DFT results

Task: estimate the r²SCAN+rVV10 result for Al₂GeSb₂ [P4/nmm].
Answer: atomic volume 25.1 Å3/atom

Q: What does r2SCAN give for the lithium iron aluminum arsenide LiFeAl₃As₄ [R3m]?
A: The atomic volume is 20.9 Å3/atom.

Task: estimate the r2SCAN result for the lithium manganese gallium telluride Li₃Mn₂Ga₂Te₇ [C2].
Answer: atomic volume 30.4 Å3/atom

Q: What does r2SCAN give for the titanium ruthenium oxide TiRu₂O₆ [P2₁/c]?
A: The atomic volume is 10.5 Å3/atom.

Task: estimate the r2SCAN result for the lutetium molybdenum oxide Lu₂MoO₅ [C2/m].
Answer: atomic volume 12.6 Å3/atom

Task: estimate the r²SCAN+rVV10 result for Hg2CdTe2S [Cmc21].
Answer: atomic volume 31.2 Å3/atom

Q: What does r2SCAN give for AlClF₄ [P2₁/c]?
A: The atomic volume is 13.7 Å3/atom.

Q: What does r2SCAN give for FeS [I-4m2]?
A: The atomic volume is 18.8 Å3/atom.
In experiments on FeS (P-62c), the volume is 15.10 Å³/atom (diffraction).

Task: estimate the r2SCAN result for Nb₃CrFe₃Co₃Ge₂ [P3m1].
Answer: atomic volume 13.5 Å3/atom

Task: estimate the r²SCANh result for the copper oxide CuO [Cccm].
Answer: atomic volume 9.7 Å3/atom
As measured, CuO (C2/c) has a volume of 10.13 Å³/atom (diffraction).

Q: What does r²SCAN+rVV10 give for the indium tantalum fluoride InTaF₈ [P1̄]?
A: The atomic volume is 16.1 Å3/atom.

Task: estimate the r2SCAN result for intermetallic CoInSn₂ [Cmcm].
Answer: atomic volume 21.4 Å3/atom

Task: estimate the r2SCAN result for the barium manganese oxide Ba₂Mn₂O₅ [P1].
Answer: atomic volume 14.7 Å3/atom

Q: What does HSE06 give for the potassium iron oxide KFeO₂ [R3]?
A: The atomic volume is 18.5 Å3/atom.
As measured, KFeO2 (Pbca) has a volume of 15.55 Å³/atom (diffraction).

Q: What does r²SCAN+rVV10 give for AuNbSbTe4 [Cmc21]?
A: The atomic volume is 28.8 Å3/atom.

Task: estimate the r²SCAN+rVV10 result for the strontium carbide SrC₃ [P2₁/c].
Answer: atomic volume 15.2 Å3/atom

Task: estimate the r2SCAN result for CuIn₂GeO₆ [Pbca].
Answer: atomic volume 11.5 Å3/atom

Task: estimate the HSE06 result for the vanadium oxide V₃O₄ [I4₁/amd].
Answer: atomic volume 10.7 Å3/atom

Task: estimate the HSE06 result for Ag3VO4 [P21/m].
Answer: atomic volume 15.7 Å3/atom
Experiment gives Ag3VO4 (C2/c) a volume of 14.55 Å³/atom (153 K, diffraction).

Task: estimate the r2SCAN result for Sr2AgF7 [P-1].
Answer: atomic volume 14.4 Å3/atom

Q: What does r2SCAN give for intermetallic Au₂AgGa [P6₃/mmc]?
A: The atomic volume is 17.2 Å3/atom.

Task: estimate the r2SCAN result for Sn4C [Cmcm].
Answer: atomic volume 31.7 Å3/atom

Q: What does r2SCAN give for the gold aluminum silicide Au₂Al₃Si₅ [P3̄m1]?
A: The atomic volume is 19.5 Å3/atom.

Task: estimate the PBEsol result for the cobalt telluride Co₂Te₃ [R3̄].
Answer: atomic volume 19.7 Å3/atom

Task: estimate the r2SCAN result for the calcium zinc uranium oxide CaZnUO₅ [P2₁/c].
Answer: atomic volume 13.8 Å3/atom

Q: What does r²SCAN+rVV10 give for Ag₂CoGe₂Te₅ [P2₁]?
A: The atomic volume is 25.4 Å3/atom.

Q: What does r²SCAN+rVV10 give for the cesium tin telluride Cs₄SnTe₄ [I4̄2m]?
A: The atomic volume is 70.9 Å3/atom.

Q: What does r²SCAN+rVV10 give for LaAlGeS₅ [P2₁/c]?
A: The atomic volume is 23.8 Å3/atom.

Task: estimate the r²SCAN+U result for Cu₃(BO₃)₂ [C2/m].
Answer: atomic volume 11.7 Å3/atom
Experiment gives Cu3(BO3)2 (P-1) a volume of 10.25 Å³/atom (diffraction).

Task: estimate the r²SCAN+rVV10 result for the tungsten aluminum arsenide WAl₂As₄ [P6₃/mmc].
Answer: atomic volume 21.3 Å3/atom

Q: What does r2SCAN give for the molybdenum silicide Mo₉Si [P6₃/mmc]?
A: The atomic volume is 15.8 Å3/atom.

Task: estimate the r²SCAN+rVV10 result for CdAlGeAs₃ [C2].
Answer: atomic volume 24.1 Å3/atom